With HSE06, we obtain for AlInGa2O6 [#164] a theoretical E_gap of 3.89 eV. Calculations on TiAl [#166] with PBE yield a volume per atom of 16.8 Å3/atom. With r2SCAN, we obtain for a nanosheet of As2Te3 (ε_biax = +2.4% in plane) an electron effective mass of 0.12 m_e. Calculations on Pb3HgSe4 [#166] with r²SCAN0 yield a theoretical smallest valence-to-conduction band gap at the same k-point of 1.672 eV. With GFN1-xTB (tight binding), we obtain for ZrV4N5 [Immm] (+2.4% uniaxial strain along [100], other dimensions held) (remark: doubtful: it relaxed to a cell whose proportions differ from the given one's by over 8%) a strain energy of 5.838 meV per atom and a σ_uniaxial (tensile > 0) of 8.012 GPa. Calculations on PbSnC2 [#115] with HSE06+D3(BJ) yield a theoretical smallest valence-to-conduction band gap at the same k-point of 0.507 eV. With PBEsol, we obtain for CaPbZrHfO6 [#82] a density of 7.646 g cm⁻³, an average distance from each atom to its closest neighbor of 2.165 Å, an a-axis lattice constant of 5.667 Å, a c lattice constant of 8.291 Å and an average Ca-site bond length (8 nearest neighbors) of 2.628 Å. In the lab, GaAs (P63mc) shows a highest zone-centre phonon of 267 cm⁻¹ (nanostructure, Raman scattering at room temperature). Calculations on WZ GaAs (ε_[11-20] = +3.6%, uniaxial) with Tersoff (force field) (remark: without LO-TO splitting) yield a top zone-centre optical mode of 343 cm-1. With SevenNet-l3i5 (machine-learned potential), we obtain for Mn3ISn2N [#160] (remark: doubtful: it relaxed to a cell whose proportions differ from the given one's by over 8%) a softest optical mode frequency at q = 0 (negative if unstable) of 77.30 cm-1. With optB88-vdW, we obtain for HfSnTe4 [#164] a bulk modulus of 26 GPa. With PBEsol, we obtain for a nanosheet of InSe (ε_biax = -0.75% in plane) a theoretical smallest valence-to-conduction band gap at the same k-point of 1.855 eV. Calculations on Ac2ZnSn [Fm-3m] (+0.5% biaxial strain in the (001) plane) with r2SCAN yield a density of electronic states g(E) within roughly 0.2 eV on either side of the Fermi level of 0.784 states/eV per atom, a mean magnitude of the group velocity on the Fermi surface of 4.025 10⁵ m/s, a strain energy of 0.277 meV per atom and a mean in-plane normal stress in the tension-positive convention of 0.259 GPa. Calculations on Li4AuCuSb2 [#160] with optB88-vdW yield a bulk modulus of 54 GPa. With mBJ, we obtain for α-SnCN2H5I3 [Amm2] a mh* (harmonic average over directions) of 0.142 m_e. With r2SCAN, we obtain for TiRuV4W2O20 [#6] a theoretical E_gap of 0.18 eV. Calculations on BaCuTiO4 [#107] with MACE-MPA-0 (machine-learned potential) yield a formation enthalpy of -2.07 eV atom⁻¹.